RhGa3 (P4_2/mnm) was studied in r²SCAN, where its a-axis lattice constant equals 6.482 Å and its c equals 6.580 Å. As measured, it has a = 6.481, c = 6.527 Å (powder XRD).
Within r2SCAN-L, paraelectric antimony sulfoiodide is found to have an a-axis lattice constant of 8.829 Å, a length of lattice vector b of 4.110 Å and a c of 10.540 Å. Experimentally, it has a = 8.49, b = 4.16, c = 10.1 Å (diffraction, on the paper's own axes).
Tl2SnS3 (C2/m) was studied in LAK, where its average volume per atom equals 30.0 Å³/atom. Experimentally, it has a volume of 27.15 Å³/atom (diffraction).
Ba2GdInSe5 (Cmc2_1) was studied in rVV10, where its average volume per atom equals 30.9 Å³/atom. Measurements on Ba2GdInSe5 (Cmc21) find a volume of 29.57 Å³/atom (153 K, diffraction).
Ta4AlC3 (P63/mmc) was studied in B3LYP (remark: the same as without the splitting, since it is a metal in B3LYP), where its maximum phonon frequency at Γ with the non-analytical term correction equals 697 cm-1.
Ba2ZnSi2O7 (C2/c) was studied in r2SCAN+D4, where its a-axis lattice constant equals 8.417 Å, its length of lattice vector b equals 10.703 Å, its c equals 8.428 Å and its beta equals 111.20 °.
rock-salt NaF (Fm-3m) was studied in BLYP, where its clamped-ion dielectric permittivity ε(∞) equals 1.84. When NaF (Fm-3m) is measured, the electronic permittivity is 1.7 (from n squared).
YIG garnet was studied in r2SCAN0, where its net magnetic moment μ equals 0.25 μB per atom. Experiment gives Y3Fe5O12 (Ia-3d) a saturation moment per atom of 0.25 μB (garnet).
CuN3 (I41/a) was studied in vdW-DF-cx, where its calculated bandgap energy equals 0.92 eV. In the lab, it shows a band gap of 4.17 eV.
Within r²SCAN, covellite copper(II) sulfide (P6_3/mmc) is found to have an enthalpy of formation of -0.28 eV per atom. In experiments on it, the formation enthalpy is -53 kJ/mol (hexagonal).
hcp Tc (P63/mmc) was studied in PBE0, where its a-axis lattice constant equals 2.722 Å and its c equals 4.342 Å. Measurements on it find a = 2.735, c = 4.391 Å (hexagonal).
Within RPBE, orthorhombic perovskite thulium orthoferrite is found to have a clamped-ion dielectric permittivity ε(∞) of 10.1.
Within HSEsol, Ce3Ga3Ge2O10S3 (P-62c) is found to have a calculated bandgap energy of 2.87 eV.
defect chalcopyrite zinc thiogallate was studied in r²SCAN, where its a-axis lattice constant equals 5.312 Å and its c equals 10.397 Å. When it is measured, a = 5.274, c = 10.44 Å (defect chalcopyrite, 298 K, structure uncertain).
Within AM05, Al2W3O12 (Pbcn) is found to have an average volume per atom of 15.8 Å³/atom.
Sr2CuO2Cl2 (I4/mmm) was studied in PBE0, where its static εr equals 9.9. In the lab, it shows a static permittivity of 8.3 (quoted experimental value).